* bromellite (BeO), at a pressure of 4 GPa: r²SCAN lattice constant a 2.679 Å, lattice constant c 4.350 Å, density 3.073 g/cm³, mean distance to the nearest neighbour 1.635 Å, shortest distance from O to its first shell of neighbours 1.635 Å, longest distance from O to its first shell of neighbours 1.644 Å [measured: BeO (hexagonal, P63mc) at ambient pressure: a = 2.7, c = 4.39 Å; BeO (α, P63mc) at ambient pressure: density = 3.008 g/cm³ (99.5% BeO ceramic)]
* Te2O3F2 [P-1], (001) plane strained biaxially by +2%: r2SCAN+D3(BJ) (remark: doubtful) lattice constant a 5.211 Å [measured: Te2O3F2 (P-1): a = 5.153, b = 6.257, c = 6.888 Å (single crystal, single-crystal X-ray diffraction, on the paper's own axes)]